Simulation summary

Hf6BGe2 (space group P31m), neutral vacancy on the hafnium sublattice (14-fold site), vs. pure elements, 27 atoms/cell | PET-OMat-S (machine-learned potential) | formation energy 3.01 eV
Hf2Co4Ga3 intermetallic (space group C2/m), (010) slab, 4.3 Å thick layer | HSE06 | net spin moment 0.44 μ_B/atom
Ti5Si3 (space group P63/mcm), Bi substituting for Si, 1 in 18 | r2SCAN | ΔE_sub 2.19 eV
4H-SnS2 (space group P63mc), boron replacing tin, 1/8 substitution | r2SCAN+rVV10 | calculated maximum gap around the Fermi energy 0.489 eV | calculated gap between the highest occupied and lowest unoccupied levels 0.000 eV [lab value: undoped SnS2 (4-layer polytype, P63mc): band gap 2.22 eV (optical absorption)]
Pd5AuIn6 intermetallic (space group P2/m) | PET-OMAD-S (machine-learned potential) (remark: doubtful; without LO-TO splitting) | top zone-centre optical mode 164 cm^-1
R-Nb2O5, phosphorus replacing oxygen (next to 3 Nb), 1/30 substitution | r2SCAN+rVV10 | ΔE_sub 6.78 eV
MgFeF4 (magnesium iron fluoride) (space group C2/c), (001) slab, 5.3 Å thick layer | BEEF-vdW | largest local spin magnetic moment μ_spin 3.703 μ_B
TiS3 (space group Cmcm), sheet, 3 layers | rVV10 (remark: doubtful: the gap is so narrow that the bands may be inverted) | electron band mass 0.66 m0
Hf3Pt2PdZnIn2 (space group Cm), neutral Zn-on-Hf antisite (13-fold site), 27-atom cell | PBEsol (remark: doubtful: it relaxed to a cell whose proportions differ from the given one's by over 8%) | density of states within about 0.4 eV of the Fermi energy 0.445 states/eV per atom
W5Mo (space group C2/m), (110) surface, 12.0 Å film | vdW-DF2 (remark: doubtful: it includes the strain energy of another functional's geometry) | E_surf 3.10 J/m2
Ti3Ru2Pt intermetallic (space group P4/mmm) | r2SCAN+rVV10+SOC | density of states within about 0.2 eV of the Fermi energy 0.820 states/eV per atom
Pd5Zn6 intermetallic (space group C2/m), (110) slab, 10.5 Å thick layer | HSE06 | electron work function 4.02 eV
In2Ga2P3As (010) surface (space group Cm), 6.0 Å thick layer | HSE06 | E_vac − E_CBM 4.15 eV
Cu2CdSiS2Se2 (space group Fmm2), (110) surface, 11.1 Å film | r2SCAN | average nearest-neighbor distance 2.264 Å | film thickness (nucleus to nucleus) 10.88 Å | minimum atomic pair distance r_min 2.043 Å
orthorhombic perovskite ScAlO3, cobalt replacing scandium, 1/8 substitution | WC (remark: doubtful: it includes the strain energy of another functional's geometry) | ΔE_sub 8.11 eV
Ta2NbCo2Cu intermetallic (space group I4/mmm) | r2SCAN | average volume per atom 14.2 Å3/atom
SrSnS2 (space group P21/m), (001) surface, 11.8 Å film | vdW-DF2 | E_vac − E_CBM 2.52 eV
RbK2TlCl4 (rubidium potassium thallium chloride) (space group P2/m), selenium replacing chlorine (next to 3 K, 1 Rb and 2 Tl), 1/16 substitution | MACE-MPA-0 (machine-learned potential) | ΔE_sub 2.55 eV
SrMnNiGe2 (strontium manganese nickel germanide) (space group I-4m2), (100) slab, 6.2 Å thick layer | PBEsol | average nearest-neighbor distance 2.499 Å | film thickness (nucleus to nucleus) 4.262 Å | minimum atomic pair distance r_min 2.270 Å
MgV2O4 (magnesium vanadium oxide) (space group I41/amd), niobium replacing magnesium, 1/4 substitution | r2SCAN (remark: not the ground state; doubtful: the cell's symmetry or starting geometry may have kept it from a lower structure) | density of states within about 0.4 eV of the Fermi energy 0.450 states/eV per atom
HfZr2NbZn8 intermetallic (space group Cm) | vdW-DF3-opt1 | density of states within about 0.4 eV of the Fermi energy 0.906 states/eV per atom
InGa2Al2N5 (indium gallium aluminum nitride) (space group I4mm) | vdW-DF2 | calculated maximum gap around the Fermi energy 0.214 eV | calculated gap between the highest occupied and lowest unoccupied levels 0.214 eV
Mg2Al4Si5O18 (space group Cccm), neutral vacancy on the aluminum sublattice (site 2 of 2), cell size N_atoms = 58 | r2SCAN+D3(BJ) | net spin magnetisation per cell 3 μ_B | largest local spin magnetic moment μ_spin 0.721 μ_B
Hf2MnPd9 (space group P4/mmm), neutral Pd vacancy (site 2 of 4), 24-atom cell, from the pure elements | r2SCAN | formation energy 2.10 eV
ScNiAl intermetallic (space group P31m), neutral vacancy on the nickel sublattice (6-fold site), vs. pure elements, 27 atoms/cell | r2SCAN+rVV10 | formation energy 1.15 eV
NaCaCoH6 (sodium calcium cobalt hydride) (space group F-43m), neutral vacancy on the sodium sublattice, cell size N_atoms = 36 | PBEsol | net spin magnetisation per cell 1 μ_B | largest local spin magnetic moment μ_spin 0.276 μ_B
InAl5As6 (space group P-4m2) | MS1 | calculated maximum gap around the Fermi energy 1.757 eV | calculated gap between the highest occupied and lowest unoccupied levels 1.757 eV
TiVO4 (titanium vanadium oxide) (space group C2/m) | HSE06 | cell parameter a 12.15 Å | unit-cell parameter b 3.722 Å | cell parameter along the c axis 6.426 Å | density ρ 3.889 g/cm3 | average nearest-neighbor distance 1.806 Å | interaxial angle β in the conventional cell 106.9 °
VCr4Al intermetallic (space group P4/mmm) | SevenNet-l3i5 (machine-learned potential) | min. optical phonon freq. at Γ (imag. as negative) 103.9 cm^-1
Zr3InC (space group Cmcm), Sn substituting for In, 1 in 6 | WC (remark: doubtful: it includes the strain energy of another functional's geometry) | ΔE_sub -0.79 eV
Zr4S7Se (space group Cm), sheet, 2 layers | GW (G0W0@PBEsol) | calculated band-gap energy 1.96 eV
CaPd2Ga3 (space group P6/mmm), Ta substituting for Ca, 1 in 6 | BEEF-vdW (remark: doubtful: it includes the strain energy of another functional's geometry) | ΔE_sub 2.43 eV